| Compound | Symmetry | System | Theory | Remark | top zone-centre optical mode [cm-1] | expt. |
|---|---|---|---|---|---|---|
| AlLiPCl | R3m, No. 160 | - | PET-OMAD-S (machine-learned potential) | without LO-TO splitting | 505 | - |
| ZrN | Fm-3m | on the lattice of TiN | DFT-PBEsol | without LO-TO splitting | 739 | - |
| W<sub>3</sub>TeO<sub>12</sub> | Pmmm, No. 47 | - | MACE-MPA-0 (machine-learned potential) | without LO-TO splitting | 954 | - |
| PdFeB<sub>2</sub> | Pmc2<sub>1</sub>, No. 26 | - | SevenNet-l3i5 (machine-learned potential) | doubtful: it relaxed to a cell whose proportions differ from the given one's by over 8%; without LO-TO splitting | 819 | - |
| ZrSe2 | - | sheet, +1.2% uniaxial strain along a shortest lattice vector | MACE-MPA-0 (machine-learned potential) | without LO-TO splitting | 233 | - |
| Sn<sub>2</sub>Cs<sub>2</sub>Br<sub>3</sub>I<sub>3</sub> | Pmmm, No. 47 | - | MACE-MPA-0+D3(BJ) (machine-learned potential) | without LO-TO splitting | 122 | - |
| AlGaPSb | P3m1, No. 156 | - | MACE-MPA-0 (machine-learned potential) | without LO-TO splitting | 417 | - |
| ZnReTaMg | F-43m, No. 216 | - | MACE-MPA-0 (machine-learned potential) | without LO-TO splitting | 305 | - |
| In2SeS | - | sheet, +1.2% biaxial strain in its plane | DFT-PBEsol | without LO-TO splitting | 266 | - |
| hexagonal-diamond germanium | P6<sub>3</sub>/mmc, No. 194 | under biaxial strain of +2.4% in the (0001) plane | Tersoff (force field) | without LO-TO splitting | 322 | unstrained Ge (4-layer polytype, P63/mmc): highest zone-centre phonon 299 cm⁻¹ (powder, Raman) |
| hcp thallium metal | - | under biaxial strain of -0.5% in the (0001) plane | DFT-r2SCAN | doubtful: the k-mesh, or the interpolation on it, may be too coarse; without LO-TO splitting | 85 | - |
| Ag<sub>2</sub>Na | Fd-3m, No. 227 | - | DFT-PBE | without LO-TO splitting | 200 | - |
| SrBaGe<sub>2</sub>S<sub>6</sub> | P-6m2, No. 187 | - | SevenNet-l3i5 (machine-learned potential) | without LO-TO splitting | 323 | - |
| Sr<sub>2</sub>KAsBr<sub>2</sub> | P-6m2, No. 187 | - | PET-MAD-S 1.6 (machine-learned potential) | without LO-TO splitting | 192 | - |
| zinc blende indium(III) antimonide | - | uniaxially strained by -2% along [001] | DFT-PBE | without LO-TO splitting | 168 | unstrained InSb (zincblende, F-43m): highest zone-centre phonon 179.6 cm⁻¹ (300 K, polarized micro-Raman) |
| TiAl3-type Ga<sub>3</sub>Nb | - | - | PET-MAD-S 1.6 (machine-learned potential) | without LO-TO splitting | 243 | - |